First-principles data

When chlorine substituting for sulfur in GaPSSe3 (P1, no. 1) (1 in 6) is calculated with r²SCAN0, the theoretical largest eigenvalue gap in the neighborhood of the Fermi level is 2.270 eV, the theoretical E_LUMO − E_HOMO is 2.270 eV, the total spin moment m_s of the cell is 1 μB and the max. atomic spin moment m_s is 0.252 μB.
When sulfur substituting for oxygen in NaBa2O6I (I4/mmm, no. 139) (1 in 18) is calculated with HSEsol, the theoretical largest eigenvalue gap in the neighborhood of the Fermi level is 3.157 eV and the theoretical E_LUMO − E_HOMO is 3.157 eV.
We ran SCAN+rVV10 on titanium trisulfide (TiS3) (P2_1/m, no. 11) and found that its theoretical largest eigenvalue gap in the neighborhood of the Fermi level is 0.476 eV and its theoretical E_LUMO − E_HOMO is 0.476 eV. Measurements on it find a band gap of 0.9 eV (77 K, photocurrent spectroscopy).
When gold substituting for cadmium in wurtzite-stannite copper cadmium germanium sulfide (Pmn2_1, no. 31) (12.5% Au) is calculated with PBEsol, the theoretical largest eigenvalue gap in the neighborhood of the Fermi level is 0.422 eV and the theoretical E_LUMO − E_HOMO is 0.000 eV. As measured, undoped Cu2CdGeS4 (Pmn21) has a band gap of 2.04 eV (powder, external quantum efficiency edge).
When tellurium substituting for antimony (site 1 of 6) in In5Al3As2Sb6 (Pm, no. 6) (1 in 12) is calculated with HSE06, the theoretical largest eigenvalue gap in the neighborhood of the Fermi level is 0.533 eV and the theoretical E_LUMO − E_HOMO is 0.000 eV.
When Bi substituting for S (site 1 of 6) in MgCd2S3 (P3m1) (1 in 18) is calculated with HSE06, the theoretical largest eigenvalue gap in the neighborhood of the Fermi level is 1.215 eV, the theoretical E_LUMO − E_HOMO is 0.000 eV, the total spin moment m_s of the cell is 1 μB and the max. atomic spin moment m_s is 0.365 μB.
We ran DD-r²SCANH on Ca substituting for Rb in Rb2LiInF6 (Fm-3m) (1 in 8) and found that its theoretical largest eigenvalue gap in the neighborhood of the Fermi level is 6.035 eV, its theoretical E_LUMO − E_HOMO is 4.232 eV, its total spin moment m_s of the cell is 1 μB and its max. atomic spin moment m_s is 0.220 μB.
We ran r²SCAN+rVV10 on chromium substituting for cobalt (site 2 of 2) in cobalt pyroborate (Co2B2O5) (P-1, no. 2) (1 in 8) and found that its theoretical largest eigenvalue gap in the neighborhood of the Fermi level is 0.567 eV and its theoretical E_LUMO − E_HOMO is 0.567 eV.
We ran HSE06 on sulfur substituting for oxygen (site 2 of 2) in KH4MnO2Cl3 (P-1, no. 2) (1 in 8) and found that its theoretical largest eigenvalue gap in the neighborhood of the Fermi level is 4.864 eV, its theoretical E_LUMO − E_HOMO is 4.864 eV, its total spin moment m_s of the cell is 20 μB and its max. atomic spin moment m_s is 4.435 μB.
We ran LDA on sulfur substituting for phosphorus in Cd2Si2PAs3 (C2, no. 5) (1 in 4) and found that its theoretical largest eigenvalue gap in the neighborhood of the Fermi level is 0.506 eV and its theoretical E_LUMO − E_HOMO is 0.000 eV.
When Pt5S8Se2 (P-3m1, no. 164) is calculated with TM, the theoretical largest eigenvalue gap in the neighborhood of the Fermi level is 0.499 eV and the theoretical E_LUMO − E_HOMO is 0.499 eV.
We ran evGW@r²SCAN on YSeO3F (P2_1/c, no. 14) and found that its theoretical largest eigenvalue gap in the neighborhood of the Fermi level is 7.402 eV and its theoretical E_LUMO − E_HOMO is 7.402 eV.